Calculated properties

Formula, Space group, Case, Method, Remark, Result, experimental value
Ba1 Cu1 F4, Cmc21, "(001) plane strained biaxially by +3%, remaining dimensions unchanged", PBE, -, nearest-neighbor distance averaged over all atoms 2.148 Å; minimum first-shell distance around Cu 1.993 Å; longest Cu bond length in the first coordination shell 2.216 Å, -
Li8SiGeO8, Amm2, +1.6% uniaxial strain along [010], PBE+D3(BJ), -, harmonic average of the effective mass of holes over crystal directions 2.673 m_0, -
ordered Hg0.25Zn0.75S0.75Te0.25, Cm, -, SevenNet-l3i5 (machine-learned potential), -, ΔE_f -0.50 eV per atom, -
MoSn2, P6222, -, LDA, -, ΔE_f 0.10 eV per atom, -
GeI2, -, sheet, PBEsol, -, ionization potential 5.77 eV, -
O6 Sn1 Sr2 Ti1, Fm-3m, "(001) biaxial strain, ε = +1%", rigid-ion Morse (force field), -, mean atomic volume 12.9 Å³ per atom, -
B1 Cr3 V3, Fd-3m, -, PBE, -, a-axis length 11.04 Å, -
As5 B4 Sb1, R3m, -, SevenNet-l3i5 (machine-learned potential), -, B_0 91 GPa, -
Ge2 Nb1 Ni1 Si2, F222, -, MACE-MPA-0 (machine-learned potential), without LO-TO splitting, highest Γ-point phonon frequency 288 cm⁻¹, -
cubic ZnIn2S4, Fd-3m, -, PBEsol, -, a-axis length 10.58 Å; density 4.749 g/cm³; nearest-neighbor distance averaged over all atoms 2.431 Å, "a = 10.622 Å, density = 4.74 g/cm³ (spinel, prepared at 40 kbar and 670 K, quenched)"
alpha-quartz silicon(IV) oxide, -, "(11-20) biaxial strain, ε = +0.75%", HSE03, -, calculated energy gap 7.40 eV, "unstrained SiO2 (quartz, P3121): band gap = 9.0 eV (approximate)"
Mg1 O3 Zn2, Imm2, at 5 gigapascals, r²SCAN, doubtful, harmonic average of the effective mass of holes over crystal directions 0.797 m_0, -
Ba2 Nb1 O6 Sc1, P4/mmm, -, PBEsol, -, mean atomic volume 13.8 Å³ per atom, -
ordered GaTe0.5Se0.5, P-6m2, -, PBE+D3(BJ), -, c33 37.76 GPa; c44 9.69 GPa, -
Nb1 Si8 Ti2 V1, Amm2, fixed HfTi2NbSi8 cell, PBEsol, -, density of states within about 0.4 eV of the Fermi energy 0.472 states/eV per atom, -
Al1 Nb1 O8 Si2, I-4m2, -, PBE, doubtful: it includes the strain energy of another functional's geometry, ΔE_f -2.66 eV per atom, -
Pd1 Pt1 S4, -, "two-dimensional (2D) nanosheet, biaxially strained in plane by -1.5%", PBEsol, -, strain energy 5.414 meV/atom; avg. in-plane σ_2D (tension > 0) -1.578 N/m, -
AgAu4Sn, P-6m2, -, PBE, -, ΔE_f -0.04 eV per atom, -
Nb2 Re1 S8 Ta1, P2/m, -, r²SCAN+D3(BJ), -, density of states within about 0.4 eV of the Fermi energy 0.464 states/eV per atom, -
Ag3 Co3 Fe2, Pmmm, -, PBE, -, density 9.220 g/cm³; nearest-neighbor distance averaged over all atoms 2.605 Å; a-axis length 3.797 Å; unit-cell edge length b 3.878 Å; c 7.487 Å; average Ag-site bond length (12 nearest neighbors) 2.712 Å, -
C11b Hf2Cu, -, -, AM05, -, mean atomic volume 17.9 Å³ per atom, volume = 18.64 Å³/atom (diffraction)
NiAs-type TiTe, P63/mmc, -, PBEsol, doubtful: it includes the strain energy of another functional's geometry, ΔE_f -0.68 eV per atom, -
ordered GeS0.5Se0.5, Pmn21, at 1.5 gigapascals, rVV10, without LO-TO splitting, highest Γ-point phonon frequency 284 cm⁻¹, -
In6WO12, R-3, -, PBEsol, -, a-axis length 9.512 Å; c 8.940 Å; density 7.572 g/cm³; nearest-neighbor distance averaged over all atoms 2.021 Å; minimum first-shell distance around W 1.929 Å; longest W bond length in the first coordination shell 1.929 Å, "a = 9.494, c = 8.952 Å"
Au1 Co1 Ni2 Si4, Pm, -, r²SCAN, -, mean atomic volume 12.9 Å³ per atom, -
Fe5Co4Ni, P4/mmm, -, r²SCAN+rVV10, doubtful: it includes the strain energy of another functional's geometry, ΔE_f -0.16 eV per atom, -
hexagonal zinc monosulfide, -, +0.8% strain applied along the [11-20] axis, PBEsol, -, minimum optical phonon frequency ω_min at the Γ point (imaginary modes negative) 68.69 cm⁻¹, -
KPb2, Fd-3m, -, SevenNet-0 (machine-learned potential), -, ΔE_f -0.20 eV per atom, -
H2 Hg1 O4 Sn1, Pmc21, "(001) biaxial strain, ε = +1%", SevenNet-0 (machine-learned potential), -, mean atomic volume 11.6 Å³ per atom, -
C15 CaAl2, Fd-3m, -, AM05, doubtful: it includes the strain energy of another functional's geometry, ΔE_f -0.31 eV per atom, formation enthalpy = -100 kJ/mol
thallium indium sulfide-III, -, "(11-20) plane strained biaxially by +2%, remaining dimensions unchanged", B3LYP, -, calculated E_g^dir 2.311 eV, "unstrained TlInS2 (monoclinic layered, C2/c): smallest direct gap = 2.28 eV (300 K, optical measurements)"
ordered Ba0.5Sr0.5TiO3, Fm-3m, -, PBEsol, -, calculated E_g^dir 1.788 eV, "Ba0.5Sr0.5TiO3 (alloy, Pm-3m): smallest direct gap = 3.96 eV (film, optical transmittance)"